Simulation summary

Q: What does LDA give for chalcopyrite CuGaSe2 (space group I-42d) (remark: without LO-TO splitting)?
A: The highest-frequency Γ mode without LO–TO splitting is 252 cm⁻¹.
As measured, it has a highest zone-centre phonon of 257 cm⁻¹ (polarised infrared reflectivity).

Q: What does PBE+U give for MgCo2F8 (space group I422)?
A: The maximum local spin moment is 3.190 μB.

Task: estimate the PBE result for K2SbNbS6 (space group P4/m) (at 6 GPa).
Answer: density of states within about 0.2 eV of the Fermi energy 0.395 states/eV per atom

Q: What does PBE give for Sr2PdO3 (space group Immm) (+1.5% equibiaxial strain in (100)) (remark: without LO-TO splitting)?
A: The highest-frequency Γ mode without LO–TO splitting is 536 cm⁻¹.

Q: What does PBE+U give for K2NaNi2O4 (space group C2/c)?
A: The lattice constant a is 5.975 Å, the unit cell dimension b is 9.382 Å, the length of lattice vector c is 10.95 Å and the β (conventional cell) is 91.30 degrees.

Q: What does MACE-MPA-0 (machine-learned potential) give for Li4WO4 (space group I4/m) (remark: doubtful: it relaxed to a cell whose proportions differ from the given one's by over 8%; without LO-TO splitting)?
A: The highest-frequency Γ mode without LO–TO splitting is 673 cm⁻¹.

Task: estimate the PBE0 result for SiGe (space group P3m1) (under 2 GPa pressure).
Answer: calculated band gap 1.65 eV
Experimentally, Si0.5Ge0.5 (alloy, amorphous) has an optical gap of 1.45 eV (film, hydrogenated a-Si,Ge:H, about 50 at.% Ge, glow discharge, Tauc plot).

Q: What does r2SCAN give for WVS4 (space group P-6m2) (using the WMoS4 cell parameters)?
A: The net magnetic moment μ is 0.16 μB/atom.

Task: estimate the r2SCAN result for HfWTi3C5 (space group R3m) (-1.5% equibiaxial strain in (0001)).
Answer: density of states within about 0.2 eV of the Fermi energy 0.186 states/eV per atom

Q: What does PBEsol give for LaYCo4Au4As4 (space group Pm) (-1% axial strain in the [100] direction)?
A: The maximum first-shell bond length around lanthanum is 3.487 Å and the average lateral strain is 0.369 %.

Q: What does PBEsol give for TlAlSSe (space group R3m) (+0.75% equibiaxial strain in (0001))?
A: The average volume per atom is 22.0 Å3/atom.

Task: estimate the PBE+D3(BJ) result for HfSSe (space group P-6m2) (under 1 GPa pressure).
Answer: average volume per atom 22.2 Å3/atom

Task: estimate the LDA result for SnSi3O8 (space group C2) (-0.5% uniaxial strain along [001]).
Answer: m_h* (harmonic average over directions) 3.284 m_e, strain energy 0.131 meV/atom and σ_uniaxial (tensile > 0) -0.195 GPa

Q: What does PBE+U give for Mg2CoB2O6 (space group Pnnm)?
A: The enthalpy of formation is -2.72 eV per atom.

Task: estimate the r2SCAN result for W3Mo2N5 (space group Cm) (+0.5% equibiaxial strain in (100)).
Answer: lattice constant a 7.529 Å, unit cell dimension b 2.873 Å, length of lattice vector c 10.01 Å, volumetric mass density 13.22 g/cm^3, average distance from each atom to its closest neighbor 2.146 Å and d_min(N–first shell) 2.132 Å

Task: estimate the PBEsol result for Zr5TiN6 (space group C2/m) (+1.5% axial strain in the [001] direction).
Answer: density of states within about 0.4 eV of the Fermi energy 0.361 states/eV per atom, strain energy 2.734 meV/atom and σ_uniaxial (tensile > 0) 5.289 GPa